First-principles data

formula; space group; system; lab value; theory; remark; result
Ti₃VSi₂Ge₂; Pmmm, orthorhombic; neutral missing titanium atom (Va_Ti) (site 3 of 3), 32-atom supercell, referenced to the pure elements; -; r²SCAN+SOC; -; E_form 2.09 eV
In3Ga2Te5; C2/m; (010) surface, 8.5 Å film; -; DFT (LDA); -; N(E) within ~0.2 eV of EF 0.360 states/eV per atom
Ca₈Ga₂Si; C2/m, monoclinic; -; -; MACE-MPA-0 (machine-learned potential); -; average volume per atom 30.1 Å3/atom
Bi₃Te₂S; P-3m1, trigonal; bromine at the sulfur position (Br_S), sublattice concentration 1/6; -; r²SCAN+rVV10; -; "lattice constant a 4.371 Å; c-axis length 23.66 Å; average of the 3 shortest interatomic distances from the doping site 3.086 Å; lattice volume change on a per-atom basis 1.653 %"
In4HgSeTe2; P2/m; Sb substituting for Hg, 1 in 4; -; DFT (LDA); -; N(E) within ~0.4 eV of EF 0.356 states/eV per atom
LuBiO₃ (11-20) surface; R3c, rhombohedral; film 11.8 angstroms in thickness; -; BEEF-vdW; doubtful: it includes the strain energy of another functional's geometry; surface energy 0.99 J/m²
Al₈C₂S₇O; Cm, monoclinic; -; -; MACE-MPA-0 (machine-learned potential); -; average volume per atom 19.0 Å3/atom
LiTl₄F₅; I4/m, tetragonal; sulfur at the fluorine position (S_F) (2-fold site), sublattice concentration 1/15; -; DFT-PBEsol; -; "total magnetic moment per cell 1 μB; maximum site-projected spin moment 0.345 μB"
AuAgF6; P312; Cd substituting for Ag, 1 in 6; -; DFT-r2SCAN; -; "lattice constant a 5.138 Å; c-axis length 5.113 Å; average of the 6 shortest interatomic distances from the doping site 2.227 Å; lattice volume change on a per-atom basis -0.469 %"
Mn₂GeS₄; Fd-3m, cubic; neutral antisite germanium on the manganese sublattice (Ge_Mn), 28-atom simulation cell; -; PBEsol+DMFT; -; "largest long-lived d-shell local moment in the paramagnetic state 4.485 μB; largest unscreened (instantaneous) d-shell local moment 4.531 μB"
La₂PdCu₃Sn₄; C222, orthorhombic; germanium at the tin position (Ge_Sn) (site 2 of 3), sublattice concentration 1/12; -; DFT-r2SCAN; -; N(E) within ~0.4 eV of EF 0.417 states/eV per atom
ScInTe₃; Cmc2₁, orthorhombic; nanosheet, 1-layer slab; -; r²SCAN+rVV10; -; ΔHf -0.87 eV atom⁻¹
Co3Ag; P-6m2; (11-20) surface, 3.9 Å film; -; DFT-PBEsol; -; "N(E) within ~0.2 eV of EF 0.951 states/eV per atom; spin polarisation near the Fermi level -66.24 %; maximum site-projected spin moment 1.942 μB"
TaNb₇As₃P₅; C2, monoclinic; neutral missing phosphorus atom (v_P) (site 1 of 3), 32-atom simulation cell; -; DFT-HSE06; -; theoretical occupied-unoccupied gap 0.000 eV
BaMg2FeH8; P-3m1; (10-10) surface, 7.8 Å film; -; DFT-PBEsol; -; theoretical bandgap 1.43 eV
strontium dithionate; R3, rhombohedral; -; -; SevenNet-0+D3(BJ) (machine-learned potential); -; "C44 5.14 GPa; νH 0.283"
CsZnInP2; C2/m; (010) surface, 8.3 Å film; -; HISS+SOC; doubtful: it includes the strain energy of another functional's geometry; surface energy 0.51 J/m²
VMn₂Ga; Fm-3m, cubic; -; net moment = 0.47 μB/atom (at 5 K, on a polycrystal); LDA+SOC; doubtful; total magnetic moment per atom 0.49 Bohr magnetons per atom
tungsten dioxydifluoride; Cc, monoclinic; nanosheet, 1-layer slab; -; DFT-HSE06; -; theoretical bandgap 3.54 eV
HgZn₄S₂Te₃ (010) surface; Cm, monoclinic; film 8.3 angstroms in thickness; -; DFT-PBEsol; -; theoretical lowest direct bandgap 1.615 eV
H₂HgNBr; Pmma, orthorhombic; -; -; r²SCAN+D3(BJ); -; bulk modulus B0 32 GPa
gallium orthotantalate; Cmmm, orthorhombic; nitrogen at the oxygen position (N_O) (next to 1 Ga and 2 Ta), sublattice concentration 1/16; -; SevenNet-l3i5 (machine-learned potential); -; ΔE_sub 4.80 eV
Zr8MoWGe6; I-42m; -; -; r²SCAN+rVV10; -; "N(E) within ~0.4 eV of EF 0.538 states/eV per atom; E_mix (ref. Zr₄MoGe₃ and Zr₄WGe₃, both I4/mcm) 0.032 meV/atom"
cobalt trichloride; C2/m, monoclinic; nanosheet, 1-layer slab; -; HLE17; -; theoretical lowest direct bandgap 1.768 eV